Calculated properties

Experimentally, the (110) surface of GaP (F-43m) has an ionisation energy of 6.01 eV ((110) face). Calculations on the (110) facet of zinc-blende gallium monophosphide [F-43m] (thickness t = 11.5 Å) with DFT (r2SCAN) yield an ionization potential (IP) of 5.56 eV. Calculations on the (0001) surface of α-quartz GeO2 [P3221] (7.6 Å film) with DFT (PBEsol) yield a surface energy γ of 0.85 J/m^2. With DFT (PBEsol), we obtain for the (010) facet of monoclinic caustic soda [P2_1/m] (thickness t = 6.7 Å) an ionization potential (IP) of 4.14 eV. Calculations on a mercury substitutional on gold in trigonal InAuSb2 [P3m1] (1/9 substitution) with DFT (r2SCAN) yield a substitution energy of -0.03 eV. Calculations on GeSb2Se2Te2 [R3m] with rev-vdW-DF2 (remark: doubtful: the gap is so narrow that the bands may be inverted) yield a CBM effective mass of 0.13 m0. With DFT-LDA, we obtain for monoclinic HfZrSe2Te2 [P2/m] a density of states within about 0.4 eV of the Fermi energy of 0.233 states/eV per atom. Calculations on a (100) surface slab of Ta3Ga2 (~10 Å thick) with DFT (PBEsol) yield an a-axis length of 3.480 Å, a b of 6.856 Å, a nearest-neighbor distance averaged over all atoms of 2.597 Å and a distance between the outermost atomic planes of 9.114 Å. Calculations on the (010) facet of monoclinic SnIn [C2/m] (thickness t = 8.4 Å) with DFT (PBEsol) yield a workfunction of 4.03 eV. As measured, C (Fd-3m) has a volume of 5.67 Å³/atom (293 K, diffraction). Calculations on cubic diamond (carbon) with CHGNet 0.3.0+D3(BJ) (machine-learned potential) yield an average volume per atom of 5.6 Å3/atom. Calculations on the (100) surface of In3Cu5O4 [P2] (4.5 Å film) with PW91 yield a calculated bandgap of 0.46 eV. Calculations on a neutral phosphorus-site vacancy (site 1 of 2) in orthorhombic Ga4P3As [Amm2] (calculated in a cell of 32 atoms) with DFT (PBE) yield an average outward displacement of the defect's nearest neighbors of -0.146 Å and a maximum host-atom displacement of 0.787 Å. Calculations on a neutral nitrogen-site vacancy in a sheet of boron nitride (BN) (calculated in a cell of 32 atoms) with DFT (PBE) yield a calculated largest spacing between adjacent energy levels near the Fermi level of 2.735 eV and a calculated HOMO-LUMO gap of 0.450 eV. Calculations on neutral antisite silicon on the nitrogen sublattice (next to 3 Si) in tetragonal GeSi5N8 [I-4] (vs. pure elements, 28 atoms/cell) with SevenNet-0 (machine-learned potential) yield a ΔEf of 6.71 eV. With DFT-LDA, we obtain for a 2D form of orthorhombic tin(II) oxide (SnO) [Pmn2_1] (1-layer) a hole eff. mass (directional harmonic avg.) of 0.960 m0. Calculations on the (110) surface of MgSc2Al [Fm-3m] (9.7 Å film) with DFT (PBEsol) yield a surface energy γ of 1.39 J/m^2. With LAK, we obtain for a bismuth substitutional on silicon in zinc-blende SiGe (1/16 substitution) a substitution energy of 1.83 eV. Calculations on a 2D form of monoclinic HfVS4 [C2/m] (2-layer stack) with PBE+D3(BJ) yield a net spin moment of 0.17 Bohr magnetons per atom. With PBE+D3(BJ), we obtain for the (11-20) facet of hexagonal Na3LiS4 [P-6m2] (thickness t = 4.3 Å) an E_vac − E_CBM of 2.17 eV. In experiments on NaC (I41/acd), the volume is 18.01 Å³/atom (diffraction). Calculations on NaC [I41/acd] with CHGNet 0.3.0 (machine-learned potential) yield an average volume per atom of 18.2 Å3/atom. With AM05, we obtain for B1 barium monotelluride a calculated largest spacing between adjacent energy levels near the Fermi level of 1.377 eV and a calculated HOMO-LUMO gap of 1.377 eV. Calculations on Mn substituting for Ni in V3Co2NiSi3 [P3m1] (1 in 4) with DFT (r2SCAN) yield a density of states within about 0.4 eV of the Fermi energy of 0.373 states/eV per atom, a spin polarisation near the Fermi level of 20.41 %, a cell spin magnetic moment of 1.023 μB and a largest single-site spin moment (m_max) of 0.737 μB. As measured, ZnGeAs2 (I-42d) has a band gap of 1.15 eV. With DFT (PBE), we obtain for ZnGeAs2 [R3m] a calculated bandgap of 0.00 eV. With SevenNet-0 (machine-learned potential), we obtain for cubic Li2Zn3Te4 [P-43m] an enthalpy of formation of -0.66 eV per atom. Calculations on the (110) facet of tetragonal NbW2CrP2 [P4mm] (thickness t = 4.5 Å) with DFT (PBE) (remark: doubtful) yield a nearest-neighbor distance averaged over all atoms of 2.395 Å, a separation of the film's two opposite outermost atomic planes of 3.180 Å and a shortest nearest-neighbor distance of 2.343 Å. Calculations on a neutral aluminum-site vacancy in w-aluminium nitride (Al-rich environment, 36 atoms per supercell) with SevenNet-0+D3(BJ) (machine-learned potential) yield a ΔEf of 9.96 eV. With DFT-LDA, we obtain for monoclinic Ni3Al4 [C2/m] a density of states within about 0.2 eV of the Fermi energy of 0.256 states/eV per atom. With rSCAN, we obtain for orthorhombic MoReS2Te2 [Imm2] a density of states within about 0.4 eV of the Fermi energy of 0.377 states/eV per atom. With PW91, we obtain for a (111) surface slab of SrBi3 (ca. 12 Å thick, outermost bismuth exchanged for tin) a workfunction of 3.38 eV. With DFT (PBE), we obtain for GaAl4Sb5 [R3m] an a-axis length of 4.407 Å and a c of 53.88 Å. Calculations on orthorhombic Sn3CGe2 [F222] with DFT (PBEsol) yield a density of states within about 0.4 eV of the Fermi energy of 0.181 states/eV per atom. Calculations on a 2D form of monoclinic WMoVS6 [Cm] (1-layer) with r2SCAN+D3(BJ) yield a workfunction of 5.90 eV. Calculations on a 2D form of rhombohedral Sb2Se2Te [R-3m] (1-layer) with PBE+D3(BJ) yield a cleavage energy of 0.43 J/m^2.